{"formula": "tetragonal HfAg", "sg": "P4/nmm", "xc": "BEEF-vdW, with its ensemble's spread", "heat of formation [eV/atom]": -0.08}
{"formula": "CdIn2S4", "sg": "Fd-3m", "xc": "vdW-DF2", "heat of formation [eV/atom]": -0.64}
{"formula": "tetragonal ScCu2", "sg": "I4/mmm", "xc": "r²SCANh", "heat of formation [eV/atom]": -0.25}
{"formula": "Cu3Mg(OH)6Cl2", "sg": "P-3m1", "xc": "r²SCAN", "heat of formation [eV/atom]": -1.20}
{"formula": "tetragonal La2O2Te", "sg": "I4/mmm", "xc": "r²SCAN+D3", "heat of formation [eV/atom]": -3.33}
{"formula": "HfAu2", "sg": "I4/mmm", "xc": "revPBE+D3", "heat of formation [eV/atom]": -0.57}
{"formula": "Ba3Zr2S7", "sg": "P42/mnm", "xc": "r²SCAN-L", "heat of formation [eV/atom]": -2.13}
{"formula": "monoclinic Na7Co2O6", "sg": "C2/c", "xc": "r²SCAN+rVV10", "heat of formation [eV/atom]": -1.46}
{"formula": "B2 RuGa", "sg": "Pm-3m", "xc": "r²SCAN0", "heat of formation [eV/atom]": -0.50, "experiment": "formation enthalpy -70.8 kJ/mol (give or take 0.024, by direct synthesis calorimetry)"}
{"formula": "Zn3P2S8", "sg": "P-4n2", "xc": "revTPSS", "heat of formation [eV/atom]": -0.43}
{"formula": "OsO4", "sg": "C2/c", "xc": "PET-OMat (a learned potential that was trained on PBE), at its own relaxed structure and not DFT's", "heat of formation [eV/atom]": -0.97, "experiment": "formation enthalpy -394.1 kJ/mol, or -0.8169 eV/atom"}
{"formula": "AgAuTe4", "sg": "P2/c", "xc": "AM05", "heat of formation [eV/atom]": -0.07}
{"formula": "BaMn2Sb2", "sg": "I4/mmm", "xc": "BEEF-vdW", "heat of formation [eV/atom]": -0.50}
{"formula": "2H-SnS2", "sg": "P-3m1", "xc": "BEEF-vdW, with its ensemble's spread", "heat of formation [eV/atom]": -0.39, "experiment": "formation enthalpy -149.8 kJ/mol (berndtite, 298 K)"}
{"formula": "eta-AuSn4", "sg": "Ccce", "xc": "r²SCAN+D4", "heat of formation [eV/atom]": 0.01, "experiment": "AuSn4 (phase not stated): formation enthalpy -9.25 kcal/mol (298.15 K)"}
{"formula": "β-CdTeO3", "sg": "Pnma", "xc": "PBE+D3", "heat of formation [eV/atom]": -1.13, "experiment": "CdTeO3 (amorphous): formation enthalpy -618 kJ/mol"}
{"formula": "Fe7C3", "sg": "Pnma", "xc": "r²SCAN+rVV10", "heat of formation [eV/atom]": 0.16}
{"formula": "sodalite-type Ca4Al6WO16", "sg": "I-43m", "xc": "vdW-DF-cx", "heat of formation [eV/atom]": -3.01}
{"formula": "monoclinic YCl3", "sg": "C2/m", "xc": "r²SCANh", "heat of formation [eV/atom]": -2.65, "experiment": "formation enthalpy -1000 kJ/mol (single crystal, 298 K)"}
{"formula": "monoclinic KCu4AsS4", "sg": "P21", "xc": "rev-vdW-DF2", "heat of formation [eV/atom]": -0.42}
{"formula": "B2 MgAg", "sg": "Pm-3m", "xc": "vdW-DF3-opt2", "heat of formation [eV/atom]": -0.25, "experiment": "formation enthalpy -36.9 kJ/mol (at 273 K, by solution calorimetry)"}
{"formula": "monoclinic Tl2Hg3S4", "sg": "C2/c", "xc": "rev-vdW-DF2", "heat of formation [eV/atom]": -0.24}
{"formula": "Tl3VS4", "sg": "I-43m", "xc": "r²SCAN", "heat of formation [eV/atom]": -0.74}
{"formula": "η-TiNi3", "xc": "vdW-DF-cx", "heat of formation [eV/atom]": -0.52, "experiment": "formation enthalpy -175 kJ/mol (solution calorimetry in liquid Al)"}
{"formula": "cubic BSb", "sg": "F-43m", "xc": "GGA-PBE", "heat of formation [eV/atom]": 0.37}
{"formula": "cubic La2O3", "sg": "Ia-3", "xc": "r²SCANh", "heat of formation [eV/atom]": -3.71, "experiment": "La2O3 (P-3m1): formation enthalpy -430.5 kcal/mol (298 K)"}
{"formula": "rhombohedral B6O", "sg": "R-3m", "xc": "optB86b-vdW", "heat of formation [eV/atom]": -0.74}
{"formula": "cubic HoRh", "sg": "Pm-3m", "xc": "r²SCANh", "heat of formation [eV/atom]": -1.06, "experiment": "formation enthalpy -174 kJ/mol (298 K, high temperature calorimetry)"}
{"formula": "trigonal Mn2ZnAs2", "sg": "P-3m1", "xc": "B3LYP", "heat of formation [eV/atom]": -0.38}
{"formula": "cubic TiCoSn", "sg": "F-43m", "xc": "LDA", "heat of formation [eV/atom]": -0.40}
{"formula": "cubic CeOs4P12", "sg": "Im-3", "xc": "revTPSS", "heat of formation [eV/atom]": -0.61}
{"formula": "cubic Cs2SnI6", "sg": "Fm-3m", "xc": "HSE06, corrected for spin-orbit coupling", "heat of formation [eV/atom]": -1.02}